formula  symmetry  case  lab value  method  remark  result
CoPdSbAs  Pmm2  -  -  GGA-PBEsol  -  volume 17 Å³ per atom
VSnSe4  P-3m1  -1.2% biaxial strain in the (0001) plane  -  PBE+D3(BJ)  -  perpendicular strain ε_⊥ along the (0001) normal 1.270 %
ordered GaSe0.5S0.5  -  2D slab, -1% biaxial strain in its plane  -  r²SCAN  doubtful  directional harmonic mean hole mass ⟨1/m_h*⟩⁻¹ 0.280 m_e
β′-NbRu  -  -  volume 15.88 Å³/atom (diffraction)  LDA  -  volume 15 Å³ per atom
Pb2CaMoO6  Fm-3m  -  -  SCAN  -  volume 14 Å³ per atom
CoCuZn4Hg4  Cmm2  -2.4% uniaxial strain along [100]  -  SevenNet-0 (machine-learned potential)  -  volume 21 Å³ per atom
PbSe2O5  P2_1/c  -1.5% uniaxial strain along [010], other dimensions held  -  GGA-PBE  -  theoretical lowest direct band-gap energy E_dir 3.235 eV
In3GaNAs3  Pm  -  -  GGA-PBE  -  volume 24 Å³ per atom
L12 Pt3In  -  -  -  r²SCAN  without LO-TO splitting  highest optical phonon frequency at Γ 182 1/cm
CsCl-type FeAl  -  at 5 GPa  FeAl (Pm-3m) at ambient pressure: density 5.6 g/cm³; FeAl (simple cubic, Pm-3m) at ambient pressure: a = 2.89 Å  GGA-PBEsol  -  cell length a 2.822 angstrom; ρ_calc 6.119 g cm⁻³; mean nearest-neighbour (NN) spacing 2.444 angstrom; d_min(Fe–first shell) 2.444 angstrom; largest Fe–ligand distance in the first coordination shell 2.444 angstrom; relative volume change -2.451 %
FeSe  -  sheet  -  SevenNet-l3i5 (machine-learned potential)  -  lowest optical phonon frequency at Γ (imaginary shown as negative) 124.6 1/cm
ordered Hg0.25Zn0.75S  P3m1  -  -  r²SCAN  -  enthalpy of formation -0.8 eV atom⁻¹